- monoclinic SnSc3Zr3Mg (Pm): PBEsol volume 21.9 Å³ per atom
- tetragonal Nb4N5 (I4/m): r²SCAN volume 11.3 Å³ per atom; vs observed: volume = 11.28 Å³/atom (diffraction)
- tetragonal Zr4Mg5 (I4/mmm): EAM (force field) volume 21.9 Å³ per atom
- orthorhombic lanthanum vanadium trioxide (LaVO3) (Pnma): PBEsol (remark: not the ground state) volume 11.7 Å³ per atom; vs observed: volume = 12.08 Å³/atom (diffraction)
- monoclinic copper diphosphide (CuP2) (P2_1/c): r²SCAN volume 15.9 Å³ per atom; vs observed: volume = 16.14 Å³/atom (diffraction)
- monoclinic BiMg2Ba2SbH2 (P2_1/m): r²SCAN volume 26.2 Å³ per atom
- cubic RuCaBa2O6 (Fm-3m): MACE-MPA-0 (machine-learned potential) (remark: not the ground state) volume 15.0 Å³ per atom
- Hg8S6TeSe (Pm): PBEsol volume 27.0 Å³ per atom
- monoclinic Fe2Mn2ScLuC4 (C2): HSE06 volume 10.5 Å³ per atom
- monoclinic Cu2Au4Ba3 (C2/m): PBEsol volume 26.0 Å³ per atom
- trigonal GaB2P2Sb (P3m1): r²SCAN volume 16.7 Å³ per atom
- tetragonal Au2Sr4N (I4/mmm): r²SCAN volume 29.5 Å³ per atom
- tetragonal SnCdTe2 (P4/mmm): LAK volume 32.2 Å³ per atom
- trigonal Fe2RuBa3O9 (P-3m1): r2SCAN+rVV10 volume 12.6 Å³ per atom
- orthorhombic CdMg2CaTeSe3 (Immm): PET-MAD-S 1.6 (machine-learned potential) volume 24.3 Å³ per atom
- L12 Pt3Mn: LDA volume 14.2 Å³ per atom; vs observed: volume = 14.80 Å³/atom (diffraction)